Computed values

r2SCAN meta-GGA gives Na$_3$Cu$_3$N$_2$ (R32) a net spin moment of 0.00 Bohr magnetons per atom.

r²SCAN with spin-orbit coupling gives Pb$_3$InS$_3$Br (P3m1) a fraction of the CBM spin texture along a single axis (r2SCAN) of 99 %, a spin splitting at the bottom of the conduction band with the r2SCAN meta-GGA of 182 meV, a single-axis spin fraction at the valence band edge in r²SCAN of 50 %, a valence-band-edge spin splitting calculated with r²SCAN of 17 meV and a Rashba coupling strength α$_R$ at the bottom of the conduction band in r2SCAN of 1.92 eV Å.

r2SCAN meta-GGA gives caesium lithium molybdate (F$\bar{4}$3m) (remark: without LO-TO splitting) a highest Γ-point phonon frequency of 962 cm^-1. Experimentally, it has a highest zone-centre phonon of 925 cm⁻¹ (single crystal, stimulated Raman scattering).

r2SCAN meta-GGA predicts that MgHfWO$_6$ (P312) has an E$_{form}$ of -2.95 eV atom⁻¹.

r²SCAN+rVV10 gives K$_2$CuAs (Cmcm) a D$_{calc}$ of 3.32 g/cm3, an energy above the lowest-energy combination of other phases of -27 meV/atom and an atomisation energy per atom of 2.70 eV atom⁻¹.

HSE06 hybrid DFT gives ScTiTaO6 (Pc) a calculated smallest direct gap of 4.82 eV and a calculated SOC-corrected band gap of 4.80 eV.

r²SCAN+rVV10 predicts that defect chalcopyrite cadmium indium telluride has a hole effective mass in the heaviest direction of 0.60 m_e, an energy separation between the highest and second-highest valence bands at the VBM k-point of 0.00 eV, a closest approach in energy of the next band to the lowest conduction band in the vicinity of the CBM of 0.56 eV, a smallest separation ΔE$_{min}$ to the next band for near-edge hole states of 0.00 eV, an energy separation between the CBM and the opposite-spin conduction band edge of 0.00 eV and an energy separation between the VBM and the opposite-spin valence band edge of 0.00 eV.

phonons alone in r²SCAN, at 300 K gives ScIr$_2$In (Fm$\bar{3}$m) an electronic mean free path ℓ at T = 300 K calculated with r²SCAN of 69.4 nm.

time-dependent r²SCAN predicts that RhIr (P4/mmm) has an energy loss at the strongest EEL peak by time-dependent density functional theory of 33.9 eV.

r2SCAN meta-GGA gives Li$_6$O$_2$(O$_2$) (C2/m) an E$_{form}$ of -1.78 eV atom⁻¹.

r²SCAN+rVV10 gives NaScI$_2$Cl$_6$ (C2/m) a volume per atom of 29.6 Å³ per atom.

HSE06 hybrid DFT predicts that chalcopyrite CGSe has an E$_{form}$ of -0.64 eV atom⁻¹. Experimentally, it has a formation enthalpy of -316.6 kJ/mol, or -0.8203 eV/atom.

r²SCAN, from the optical spectrum gives NaNiGe (P4/nmm) (wavelength: 633, thickness: 10) a conduction-electron plasma energy of 4.64 eV.

a calculation of effective masses (r²SCAN on HSE06's structure, without spin-orbit coupling) gives beta-dizinc pyrophosphate (C2/m) a mean hole effective mass m$_h$* of 1.45 m_e, an electron density-of-states effective mass of 0.44 m_e, a lightest principal electron mass of 0.42 m_e, an effective electron mass m$_n$* in the direction of largest mass of 0.50 m_e, an energy separation to the next conduction band at the CBM of 3.28 eV and a hole density-of-states effective mass of 1.87 m_e.

r2SCAN meta-GGA gives LiMg2Tl (Fm-3m) a lowest principal value of ρ$_e$-ph at 300 K from the r2SCAN functional of 29.28 uOhm cm.

HSE06 hybrid DFT gives BaPbF$_4$ (R$\bar{3}$m) a calculated smallest direct gap of 6.31 eV, a calculated SOC-corrected band gap of 5.68 eV, a D$_{calc}$ of 6.22 g/cm3 and an energy above the lowest-energy combination of other phases of 5 meV/atom.

Boltzmann equation in PBEsol gives β-platinic oxide an isotropic average of κ$_{ph}$ at T = 300 K from the Peierls-Boltzmann equation at the PBEsol level of 135.98 W/m·K.

DFT (PBE) gives TaBe2B2 (I4/mmm) (compare: mixture) a volume per atom (PBE) of 8.66 Å³ per atom and an energy of formation calculated with the PBE functional of -0.407 eV atom⁻¹.

PBEsol, with HSE06's band energies gives hexagonal lanthanum sesquioxide (P$\bar{3}$m1) (carriers: both) a momentum relaxation time τ$_m$ for holes of 5 fs, an abs(S) at n$_h$ = 10¹⁸ cm⁻³ (same model) of 730 μV/K and a HSE06 valence-band density-of-states mass of 9.12 m_e.

r²SCAN, of the electrons alone, at long wavelengths gives AgScS$_2$ (R$\bar{3}$m) a refractive index of 2.816 and a birefringence of 0.128.

r2SCAN meta-GGA gives LiTi$_2$Al$_3$ (Cmmm) a volume per atom of 15.8 Å³ per atom.

r2SCAN meta-GGA gives OsPdP$_6$ (C2/m) a D$_{calc}$ of 6.05 g/cm3, an energy above the lowest-energy combination of other phases of 31 meV/atom, an atomisation energy per atom of 4.51 eV atom⁻¹ and an electronic density of states at the Fermi level N(E$_F$) of 0.05 per eV per atom.

r2SCAN meta-GGA predicts that GeSbAs (Pnma) has a calculated energy gap of 0.25 eV.

r²SCAN+rVV10 gives bismuth(I) bromide (C2/m) a D$_{calc}$ of 6.94 g/cm3, an energy above the lowest-energy combination of other phases of 15 meV/atom and an atomisation energy per atom of 2.54 eV atom⁻¹.